| formula | space group | case | measured | theory | remark | result |
|---|---|---|---|---|---|---|
| PtSn4 | Ccce | - | - | DFT (r2SCAN) | - | net magnetic moment 0.0 μB per atom |
| LaTeCl | Pnma | - | - | r²SCAN+rVV10 | - | volume 28 Å³ per atom |
| MgIr2 | P63/mmc | - | - | isotropic Eliashberg theory in PBEsol | - | superconducting temperature by isotropic Eliashberg theory 1.7 K |
| LiLu2Ir | Fm-3m | - | - | DFT (r2SCAN) | - | formation energy -0.7 eV per atom |
| Pd5InS | P4/mmm | - | - | DFT (r2SCAN) | - | density 10.19 g/cm³; energy above competing phases 13 meV/atom; cohesive energy 4.11 eV/atom; states at Fermi level 0.45 per eV per atom |
| YSbF6 | Pm | - | - | DFT (r2SCAN) | without LO-TO splitting | highest zone-center phonon frequency 469 cm⁻¹ |
| CsNbMoO6 | Cc | - | - | DD-r²SCANH with spin-orbit coupling | - | calculated band gap 4.8 eV |
| ZrAsTe | P4/nmm | - | - | r²SCAN+rVV10, for the best-conducting or the mean polarisation | - | energy of the lowest plasmon for the best-conducting or the mean polarisation 18.32 eV |
| Mn3NbO6 | P1 | - | - | r²SCAN+rVV10 | - | volume 11 Å³ per atom |
| NaCe2N3 | Immm | - | - | DFT (r2SCAN) | without LO-TO splitting | highest zone-center phonon frequency 501 cm⁻¹ |
| HoNiB4 | I4/mmm | - | - | phonons alone in r²SCAN, at 300 K | - | mean free path of electrons at 300 K in r2SCAN 7.5 nm |
| CaSn3S4 | Cmc2_1 | - | - | r²SCAN+rVV10 | - | volume 24 Å³ per atom |
| SrGaN | P4/nmm | - | - | DFT (r2SCAN) | - | formation energy -0.7 eV per atom |
| ThPaSbTe | F-43m | - | - | r²SCAN+rVV10 | - | formation energy -0.9 eV per atom |
| CsWO2(AsO4) | Fddd | - | - | DD-r²SCANH with spin-orbit coupling | - | calculated band gap 6.4 eV |
| Tl2Pd3Se4 | Fmmm | - | - | hybrid DFT (HSE06) | - | calculated band gap 0.7 eV |
| LiPd2Al | Fm-3m | - | - | DFT (r2SCAN) | - | resistivity at 300 K 6 μΩ cm |
| Cs2TeSeS | P21 | - | - | at 0 K, r²SCAN+rVV10 | - | largest clamped Pockels coefficient r 35.78 pm/V; largest clamped n³r 495.8 pm/V; clamped n³r over the permittivity along the field in the best direction 55.55 pm/V |
| GeSO4 | Pnma | - | - | r²SCAN+rVV10 | - | density 3.56 g/cm³; cohesive energy 4.48 eV/atom |
| AcHO | R-3m | - | - | r²SCAN+D4 | - | formation energy -2.4 eV per atom |
| ThGeTe | I4/mmm | - | - | r²SCAN+D4, for the best-conducting or the mean polarisation | - | energy of the lowest plasmon for the best-conducting or the mean polarisation 1.22 eV |
| Mg2C | Fm-3m | - | - | DFT (r2SCAN) | - | rise of pressure for each kelvin at fixed volume and 300 K by r2SCAN 3.95 MPa/K |
| Ir2Te2ICl | Pmm2 | - | - | r²SCAN+rVV10 | - | net magnetic moment 0.0 μB per atom |
| NbSe2Br2 | C2/m | - | volume 25.58 Å³/atom (293 K, diffraction) | optB86b-vdW | - | volume 26 Å³ per atom |
| Ca3BeTiN4 | Pnna | - | - | DFT-PBEsol | - | calculated band gap 2.4 eV |
| PtGaAl | F-43m | wavelength: 633, thickness: 10 | - | DFT-PBEsol | - | least plasma energy over polarisations 8.17 eV; reflectance at 633 nm 86 %; plasmonic quality −ε1/ε2 at 633 nm 3.21; lightness L* 91; redness a* -9; yellowness b* 45 |
| Cs2CuVS4 | Fddd | - | - | hybrid DFT (HSE06) | - | calculated least direct gap 2.63 eV |
| α-RuP4 | P21/c | - | band gap 0.38 eV (r, CdP4 type, powder, 300 to 500 K, thermal gap, twice the resistivity activation energy, resistivity vs temperature) | DFT (r2SCAN) | - | calculated least direct gap 1.02 eV |
| SrLaTe2 | P4/nmm | - | - | phonons alone in PBEsol, at 300 K | - | mean free path of electrons at 300 K 7.0 nm |
| YRhB4 | Cmmm | - | - | a learned potential, at 300 K with vibrations, on a structure that the potential relaxed and DFT didn't | - | volume at 300 K with vibrations by a learned potential 10.18 Å³ per atom |
| Ba2LaBiO6 | C2/m | - | - | hybrid DFT (HSE06) | - | electronic permittivity 4.12; lowest optical vibration 54 cm⁻¹; top vibration frequency 666 cm⁻¹ |
| YCo3B2 | P6/mmm | - | band gap 0 eV (a metal, no gap) | DFT (r2SCAN) | - | calculated band gap 0.0 eV |